| compound | space group | system | method | remark | result | measured |
|---|---|---|---|---|---|---|
| NbTaSc$_{2}$O$_{8}$ | P2, No. 3 | -2.25% [001] uniaxial strain | DFT (r2SCAN) | - | volume 11.6 Å³ per atom | - |
| SnO$_{2}$ | Fd$\bar{3}$m, No. 227 | - | DFT (PBEsol) | - | mean electronic relative permittivity 2.703 | SnO2 (rutile, P42/mnm): electronic permittivity 3.92 (low temperature) |
| Sn$_{3}$GeSi$_{2}$N$_{8}$ | C2, No. 5 | - | PET-OMAD-S (machine-learned potential) | - | bulk modulus 146 GPa | - |
| In$_{2}$Cd$_{3}$Pt$_{3}$ | Pmm2, No. 25 | - | DFT (PBEsol) | - | density of states within about 0.2 eV of the Fermi level 0.331 states/eV per atom | - |
| Mg3SSeTe | Imm2 | - | PET-OMat-S (machine-learned potential) | - | bulk modulus 44 GPa | - |
| NbO2 | I41/amd | - | DFT (PBEsol) | - | density of states within about 0.2 eV of the Fermi level 0.245 states/eV per atom | - |
| Ga$_{2}$In$_{2}$SeTe$_{3}$ | Fmm2, No. 42 | ε$_{biax}$ = +3% in the (100) plane | DFT (r2SCAN) | - | volume 31.7 Å³ per atom | - |
| TaSi$_{5}$C$_{3}$Ge$_{3}$ | Pm, No. 6 | - | DFT (r2SCAN) | - | density of states within about 0.4 eV of the Fermi level 0.266 states/eV per atom | - |
| B$_{2}$PN | - | two-dimensional crystal, uniaxially strained by +0.8% along a shortest lattice vector | DFT (PBEsol) | - | theoretical smallest direct gap 1.882 eV | - |
| halite (NaCl) | - | - | PBE+D3(BJ) | doubtful; without LO-TO splitting | highest zone-center phonon frequency 190 cm⁻¹ | NaCl (Fm-3m): highest zone-centre phonon 164 cm⁻¹ (film, far-infrared transmission) |
| TiCl4 | P2/c | - | DFT (PBE) | doubtful | hole mass (harmonic mean over directions) 1.288 m_e | - |
| B2 WMo | Pm-3m | - | DFT (r2SCAN) | - | elastic constant C44 128.1 GPa; Poisson's ratio (Hill average) 0.291; longitudinal speed of sound in a polycrystal 5.769 km/s; transverse speed of sound in a polycrystal 3.131 km/s; elastic Debye temperature 414.1 K | - |
| PtV2Nb2O9 | Cmc21 | - | PBE+U | - | largest spin moment on one atom 1.880 μB | - |
| GaCo$_{4}$Ge$_{3}$ | Pmc2$_{1}$, No. 26 | - | DFT (PBE) | - | longest distance from Ga to its first shell of neighbours 2.976 Å | - |
| rock-salt PbTe | Fm$\bar{3}$m, No. 225 | ε$_{biax}$ = +2% in the (001) plane, all other strains zero | DFT-LDA | - | energy relative to the unstrained cell 10.53 meV/atom; mean in-plane stress, positive in tension 2.487 GPa | - |
| SnSiO4 | P-421m | on the lattice of SnGeO4 | PET-MAD-S 1.6+D3(BJ) (machine-learned potential) | - | bulk modulus 151 GPa | - |